La4N3H3 [P2/m, monoclinic] by DFT (PBEsol) → calculated band gap 1.12 eV
AuSbO4 [C2/c, monoclinic] by HSE06@PBE → calculated band gap 3.43 eV
alpha-PbO2-type SnO2 by HSE06@PBE → calculated band gap 2.61 eV [experiment: SnO2 (Pbcn): band gap = 3.74 eV (film, optical transmission)]
In2PSb [P3m1], (11-20) surface, 6.7 Å film by DFT (r2SCAN) → calculated band gap 0.94 eV
In2GaAl2P5 [Cm], (010) surface, 7.9 Å film by DFT (r2SCAN) → calculated band gap 1.68 eV
Li3Ga2AlS5O [Cm, monoclinic] by DFT (PBEsol) → calculated band gap 1.58 eV
moganite (SiO2), (001) face, 10.3 Å thick by DFT (PBEsol) → calculated band gap 1.93 eV [experiment: bulk SiO2 (hexagonal, P3121): band gap = 8.9 eV (direct)]
ordered GeS0.5Se0.5 [Pmc2_1, orthorhombic], two-dimensional (2D) nanosheet, N = 2 layers by DFT (LDA) → calculated band gap 1.10 eV [experiment: bulk GeS0.5Se0.5 (alloy, Pnma): band gap = 1.28 eV (optical absorption)]
Mg3Zn3GaAl3O12 [Cm] by r²SCAN+D3(BJ)-ATM → calculated band gap 2.99 eV
ordered Al1.5Ga0.5O3 [R-3, rhombohedral] by DFT (PBE) → calculated band gap 4.49 eV [experiment: Al1.5Ga0.5O3 (alloy, R-3c): band gap = 7.88 eV (film, XPS energy-loss onset)]
tetragonal LaOCl (100), 10.3 Å thick by HSE06@PBE → calculated band gap 6.08 eV
YSb2O4Br [P4/mmm] by hybrid DFT (HSE06) → calculated band gap 1.45 eV
Sn6Ge3PbSi2 [C2, monoclinic] by DFT (PBE) → calculated band gap 0.00 eV
CsRbFCl (110) [P4mm, tetragonal], 6.3 Å thick by HSE03 → calculated band gap 5.54 eV
BeBrCl [Ima2, orthorhombic] by HSE06@PBE → calculated band gap 7.02 eV
rock-salt KF (001), 21.3 Å thick by DFT (PBE) → calculated band gap 5.55 eV [experiment: bulk KF (rock-salt, Fm-3m): band gap = 11.0 eV (approximate)]